{"formula": "orthorhombic NaGe₂N₃", "sg": "Cmc2₁", "case": "ε_[010] = -2.25%, uniaxial", "xc": "HSE06@PBE", "theoretical minimum direct band gap [eV]": 3.813}
{"formula": "rhombohedral ZnHfO₃ (zinc hafnium oxide)", "sg": "R3c", "xc": "PBEsol", "calculated density [g/cm³]": 8.492, "avg. NN distance rNN [Å]": 2.003, "a [Å]": 5.264, "lattice parameter c [Å]": 14.27, "average distance from the Hf site to its 6 nearest neighbors [Å]": 2.079}
{"formula": "rhombohedral Pb₅SSe₂Te₂", "sg": "R3m", "xc": "PBEsol", "me* [m₀]": 0.12}
{"formula": "In2Al2AsSb3", "sg": "Pmm2", "xc": "PBE", "orientationally averaged effective hole mass (harmonic average) [m₀]": 0.078}
{"formula": "GeSn2N4", "sg": "P21/m", "case": "+3% uniaxial strain along [001], other dimensions held", "xc": "PBEsol", "strain energy per atom [meV per atom]": 7.891, "uniaxial stress σ (positive in tension) [GPa]": 5.762}
{"formula": "osbornite (TiN)", "case": "strained +1.8% in shear between [110] and [001]", "experiment": "unstrained TiN (rock-salt (B1), Fm-3m): band gap 0 eV (a metal, no gap)", "xc": "revTPSS", "theoretical bandgap energy [eV]": 0.00}
{"formula": "ZrPtS₄ (zirconium platinum sulfide)", "case": "freestanding sheet, uniaxial ΔL/L0 = -2% along the in-plane direction orthogonal to a shortest lattice vector", "xc": "PBEsol", "ionization potential (IP) [eV]": 5.78}
{"formula": "tetragonal GeGa₂Te₄", "sg": "I4̄m2", "xc": "PBEsol", "formation energy from the elements [eV/atom]": -0.07}
{"formula": "trigonal Ag-Sn compound Ag₂Sn₃", "sg": "P3̄m1", "case": "ε_[112̄0] = -2%, uniaxial", "xc": "PBE", "a [Å]": 4.685, "lattice parameter c [Å]": 6.736, "calculated density [g/cm³]": 7.539, "avg. NN distance rNN [Å]": 2.907, "shortest Sn nearest-neighbour distance [Å]": 2.890, "longest Sn–neighbour distance in the first coordination sphere [Å]": 3.682}
{"formula": "3C-SiC", "case": "+2.25% (110) biaxial strain", "experiment": "unstrained SiC (3C, zincblende, F-43m): refractive index 2.7 (298 K); unstrained SiC (F-43m): electronic permittivity 6.52", "xc": "PBEsol", "mean electronic dielectric constant ε∞": 7.242, "mean long-wavelength refractive index": 2.691}
{"formula": "rhombohedral LiSbOSe", "sg": "R3m", "xc": "PBEsol", "orientationally averaged effective hole mass (harmonic average) [m₀]": 0.569}
{"formula": "cubic AlP (aluminum phosphide)", "sg": "F4̄3m", "case": "keeping the AlAs lattice", "experiment": "unstrained AlP (F-43m): smallest direct gap 3.56 eV (300 K)", "xc": "PBE0@PBE", "theoretical minimum direct band gap [eV]": 3.535}
{"formula": "cubic Sr₂InTaO₆ (strontium indium tantalum oxide)", "sg": "Fm3̄m", "xc": "PBEsol", "me* [m₀]": 0.36}
{"formula": "tetragonal CuO (copper oxide)", "sg": "P4₂/mmc", "case": "strained +4.5% in shear between [110] and [001]", "xc": "PBE", "wavenumber of the lowest-lying optical phonon at the Brillouin zone centre (negative if imaginary) [cm-1]": 172.1}
{"formula": "orthorhombic W₂RuIrO₈ (tungsten ruthenium iridium oxide)", "sg": "Cmm2", "xc": "PET-OMat-S (machine-learned potential)", "cell volume per atom [Å3/atom]": 11.5}
{"formula": "NaCO2", "sg": "P21/c", "case": "+1% uniaxial strain along [010], other dimensions held", "xc": "GLLB-SC", "theoretical minimum direct band gap [eV]": 5.737}
{"formula": "tetragonal V-Pt-Zn compound V₃PtZn₈", "sg": "P4/mmm", "xc": "MACE-MPA-0 (machine-learned potential)", "remark": "not the ground state; without LO-TO splitting", "highest Γ-point phonon frequency [cm-1]": 250}
{"formula": "NaCrSe2", "sg": "R-3m", "case": "+3% biaxial strain in the (0001) plane, other dimensions held", "experiment": "unstrained NaCrSe2 (R-3m): saturation moment per atom 0.75 μB (single crystal, in a saturating field, 2 K, SQUID magnetometry)", "xc": "r2SCAN", "net spin moment [Bohr magnetons per atom]": 0.75}
{"formula": "rhombohedral MgZnGe₂O₆", "sg": "R3", "xc": "PBE", "me* [m₀]": 0.27}
{"formula": "cubic Mn-Ag-Sn compound MnAg₂Sn", "sg": "Fm3̄m", "xc": "PBEsol", "cell volume per atom [Å3/atom]": 17.6}
{"formula": "hexagonal Zr-Cu-Sn compound Zr₅CuSn₃", "sg": "P6₃/mcm", "case": "ε_[0001] = -1.5%, uniaxial", "xc": "PET-OMat-S (machine-learned potential)", "cell volume per atom [Å3/atom]": 21.1}
{"formula": "orthorhombic VMoGe₄ (vanadium molybdenum germanide)", "sg": "Pmc2₁", "xc": "PBEsol", "formation energy from the elements [eV/atom]": -0.22}
{"formula": "ZnSiN2", "sg": "R3m", "xc": "PBE0@PBE", "theoretical minimum direct band gap [eV]": 2.898}
{"formula": "tetragonal Ba₂ZrTiO₆ (barium zirconium titanium oxide)", "sg": "P4/mmm", "case": "P = 4 GPa", "xc": "PBE", "a [Å]": 5.776, "lattice parameter c [Å]": 4.120, "calculated density [g/cm³]": 6.157, "avg. NN distance rNN [Å]": 2.185, "shortest Ti nearest-neighbour distance [Å]": 1.978, "longest Ti–neighbour distance in the first coordination sphere [Å]": 2.060}
{"formula": "orthorhombic Ta-Mo-Co compound Ta₂Mo₃Co₃", "sg": "Amm2", "xc": "PET-OMat-S (machine-learned potential)", "cell volume per atom [Å3/atom]": 14.5}
{"formula": "wurtzite GaN", "sg": "P6₃mc", "case": "-0.5% (0001) biaxial strain", "experiment": "unstrained GaN (wurtzite, P63mc): electronic permittivity 5.4, refractive index 2.3 (at 1550 nm)", "xc": "PBEsol", "wavenumber of the lowest-lying optical phonon at the Brillouin zone centre (negative if imaginary) [cm-1]": 136.7, "mean electronic dielectric constant ε∞": 5.810, "mean long-wavelength refractive index": 2.410}
{"formula": "rhombohedral Pb₂ZrTiO₆ (lead zirconium titanium oxide)", "sg": "R3m", "xc": "AM05", "ΔE (vs. I4mm phase) [meV per atom]": -0.64}
{"formula": "trigonal Sn₃Se₄Te₂", "sg": "P3̄m1", "case": "-1% (0001) biaxial strain", "xc": "PBEsol+D3(BJ)", "remark": "doubtful: the k-mesh, or the interpolation on it, may be too coarse", "D(E) averaged from about 0.2 eV below to about 0.2 eV above EF [states/eV per atom]": 0.285}
{"formula": "trigonal NbAlC₂ (niobium aluminum carbide)", "sg": "P3m1", "xc": "PET-OMat-S (machine-learned potential)", "remark": "doubtful; without LO-TO splitting", "highest Γ-point phonon frequency [cm-1]": 670}
{"formula": "tetragonal PbSiC₂", "sg": "I4̄2d", "xc": "GW (G0W0 from PBE)", "theoretical minimum direct band gap [eV]": 1.650}
{"formula": "CuAu-type NaBi", "xc": "r2SCAN", "D(E) averaged from about 0.2 eV below to about 0.2 eV above EF [states/eV per atom]": 0.333, "average electron speed at the Fermi level [10⁵ m/s]": 12.06}
{"formula": "monoclinic NbNO", "sg": "C2/m", "xc": "PBEsol", "calculated density [g/cm³]": 5.090, "avg. NN distance rNN [Å]": 1.928, "a [Å]": 13.02, "unit-cell parameter b [Å]": 3.848, "lattice parameter c [Å]": 6.725, "conventional unit cell angle β [°]": 107.8}